Simulation summary

r²SCAN predicts that Ti3NbC3N (P4/mmm) has a cell volume per atom of 10.3 Å³ per atom.
When Pt5Se4 (P21/c) is measured, the volume is 18.35 Å³/atom (diffraction). r²SCAN predicts that luberoite (Pt5Se4) has a cell volume per atom of 18.8 Å³ per atom.
HSE06+D3 gives AgAsCu2Se4 (I-42m, no. 121) a cell volume per atom of 21.8 Å³ per atom.
r²SCAN predicts that MnNi4Al3 (Im-3m) has a cell volume per atom of 11.9 Å³ per atom.